We ran revTPSS on Co2SiO4 in Pnma and found that its ΔE<sub>f</sub> is -1.6 eV/atom. As measured, Co2SiO4 (Pnma) has a formation enthalpy of -1412 kJ/mol (olivine, 298.15 K).
When tetragonal Mo<sub>2</sub>N is calculated with rev-vdW-DF2, the spin moment at the Mo site is 0.00 μ_B.
When tetragonal Fe<sub>2</sub>B is calculated with r2SCAN+D4, the spin moment at the Fe site is 2.43 μ_B. When it is measured, the ordered moment is 1.9 μB (tetragonal CuAl2-type, for Fe).
We ran r2SCAN+D3 on alpha-AgGaO2 in R-3m and found that its lattice parameter a is 2.971 angstrom and its unit-cell parameter c is 18.585 angstrom. Experiment gives AgGaO2 (R-3m) a = 2.989, c = 18.534 Å (3-layer polytype, powder).
We ran SCAN on c-Zr<sub>3</sub>N<sub>4</sub> and found that its ΔE<sub>f</sub> is -1.8 eV/atom.
We ran GGA-PBE on BaLa2In2S7 in Pbam and found that its calculated lowest direct bandgap is 1.32 eV.
When MgAl2O4 spinel in Fd-3m is calculated with r²SCAN (remark: the highest of several), the ω<sub>LO</sub>(Γ) is 857 1/cm.
We ran r²SCAN on BaY2CuO5 in Pnma (remark: in its own antiferromagnetic order) and found that its magnetic moment is 0.0 μB per atom.
We ran BLYP on perovskite GdMnO<sub>3</sub> and found that its longitudinal sound velocity is 5.01 km s⁻¹, its transverse sound velocity is 2.82 km s⁻¹ and its Debye temperature is 396 K. As measured, it has a Debye temperature of 474 K (calorimetric, approximate, from low-temperature specific heat).
We ran PBE+U on orthoferrite SmFeO3 in Pnma (remark: in its own antiferromagnetic order; 4f moments left out) and found that its magnetic moment is 0.0 μB per atom. Measurements on it find a saturation moment per atom of 0.0082 μB (orthoferrite, in a saturating field, weak ferromagnetic moment of canted antiferromagnet).
When Cs<sub>2</sub>HgSn<sub>3</sub>Se<sub>8</sub> in P2<sub>1</sub>2<sub>1</sub>2<sub>1</sub>, #19 (cell and ions relaxed in r2SCAN+rVV10) is calculated with PBE0, the calculated band gap is 2.5 eV. When it is measured, the band gap is 1.96 eV (orthorhombic).
When rock salt NbC in Fm-3m, #225 is calculated with rev-vdW-DF2, the compression modulus is 309 GPa. Measurements on it find a bulk modulus of 307 GPa (initial value from lattice parameter compression, shock-based marker pressure scale, high-pressure X-ray diffraction).
We ran HSE06+D3 on B1 PbS and found that its highest Γ-point phonon frequency including LO-TO splitting is 235 1/cm and its ω<sub>LO</sub>(Γ) is 235 1/cm. In experiments on PbS (Fm-3m), the zone-centre LO phonon is 212 cm⁻¹ (NaCl type, 300 K).
We ran PET-OMat (a learned potential that was trained on PBE), at its own relaxed structure and not DFT's on L12 TaRh<sub>3</sub> in Pm-3m, #221 and found that its mean atomic volume is 15 Å3/atom. In the lab, it shows a volume of 14.38 Å³/atom (diffraction).
When NaI in Fm-3m, #225 is calculated with HSE, the ΔE<sub>f</sub> is -1.4 eV/atom. In the lab, NaI (Fm-3m) shows a formation enthalpy of -288 kJ/mol (298 K).
When palmierite-type Ba<sub>3</sub>V<sub>2</sub>O<sub>8</sub> is calculated with r2SCAN, harmonic, the highest Γ-point phonon frequency including LO-TO splitting is 935 1/cm.
We ran SCAN on CsMnBr3 in P63/mmc and found that its ΔE<sub>f</sub> is -1.6 eV/atom.
When Rb<sub>3</sub>Ta<sub>2</sub>AsS<sub>11</sub> in Cc, #9 is calculated with rev-vdW-DF2, the mean atomic volume is 26 Å3/atom. As measured, it has a volume of 25.67 Å³/atom (100 K, diffraction).
We ran HSE06+D3 on NaBO<sub>2</sub> in R-3c, #167 and found that its lattice parameter a is 11.792 angstrom and its unit-cell parameter c is 6.256 angstrom. Experiment gives it a = 11.925, c = 6.439 Å (X-ray diffraction).
When KSi<sub>2</sub>P<sub>3</sub> in C2/c, #15 (geometry optimized with r2SCAN) is calculated with HISS, the calculated band gap is 2.0 eV.
We ran GGA-PBE on Ba<sub>3</sub>Ta<sub>2</sub>Se<sub>9</sub> in P2<sub>1</sub>/c, #14 and found that its lattice parameter a is 7.431 angstrom, its cell parameter along the b axis is 12.673 angstrom, its unit-cell parameter c is 17.845 angstrom and its β angle is 96.94 degrees. Experiment gives it a = 7.358, b = 12.374, c = 17.593 Å (monoclinic Ba3TM2Se9 type, 273 K, single-crystal XRD, on the paper's own axes).
When Fe<sub>4</sub>O<sub>5</sub> in Cmcm, #63 is calculated with HSE06+D3 (remark: D3 may have made this false), the lattice parameter a is 2.849 angstrom, the cell parameter along the b axis is 9.826 angstrom and the unit-cell parameter c is 12.476 angstrom. In the lab, it shows a = 2.891, b = 9.802, c = 12.58 Å (orthorhombic, N=3 member, X-ray diffraction, on the paper's own axes).
When ferroelectric Sn<sub>2</sub>P<sub>2</sub>S<sub>6</sub> is calculated with r2SCAN0 (remark: it relaxed far from the starting structure), the lattice parameter a is 6.581 angstrom, the cell parameter along the b axis is 7.572 angstrom, the unit-cell parameter c is 12.099 angstrom and the β angle is 124.02 degrees. In the lab, it shows a = 9.378, b = 7.488, c = 6.513 Å (ferroelectric monoclinic Pn, Pn setting, x-ray diffraction, on the paper's own axes).
We ran HSE on Rb<sub>3</sub>Ti<sub>3</sub>O(PO<sub>4</sub>)<sub>3</sub>(P<sub>2</sub>O<sub>7</sub>) in Pca2<sub>1</sub>, #29 and found that its calculated band gap is 4.4 eV. In experiments on Rb3Ti3O(PO4)3(P2O7) (Pca21), the band gap is 3.54 eV (orthorhombic, UV-Vis diffuse reflectance).
When NbBr<sub>5</sub> in P-1, #2 is calculated with vdW-DF2, the calculated band gap is 1.4 eV. Experimentally, NbBr5 (phase not stated) has a band gap of 2.0 eV.
When Be in P6<sub>3</sub>/mmc, #194 is calculated with revPBE, the mean atomic volume is 8 Å3/atom. Experiment gives it a volume of 8.11 Å³/atom (diffraction).
When ilmenite-type CoTiO<sub>3</sub> is calculated with HSE, the calculated lowest direct bandgap is 3.77 eV.
We ran BLYP on wurtzite-stannite Cu<sub>2</sub>CdSiS<sub>4</sub> and found that its lattice parameter a is 7.816 angstrom, its cell parameter along the b axis is 6.657 angstrom and its unit-cell parameter c is 6.410 angstrom. Experimentally, it has a = 7.609, b = 6.481, c = 6.249 Å (single crystal, 296 K, single-crystal XRD, on the paper's own axes).
We ran HSEsol on CsVO<sub>3</sub> in Pbcm, #57 and found that its mean atomic volume is 19 Å3/atom. Experiment gives CsVO3 (Pbcm) a volume of 19.11 Å³/atom (diffraction).
When rhombohedral CrBr<sub>3</sub> is calculated with r2SCAN+D4 (remark: without LO-TO splitting), the highest Γ-point phonon frequency is 304 1/cm. When CrBr3 (R-3) is measured, the highest zone-centre phonon is 278 cm⁻¹ (rhombohedral BiI3 type, single crystal, Raman spectroscopy).
We ran PBE+U on spinel ZnCr<sub>2</sub>O<sub>4</sub> (remark: of the electrons alone, at long wavelengths) and found that its refraction index is 2.27 and its double refraction is 0.000.
When filled skutterudite EuRu<sub>4</sub>Sb<sub>12</sub> is calculated with revPBE+D3, the spin moment at the Eu site is 6.79 μ_B.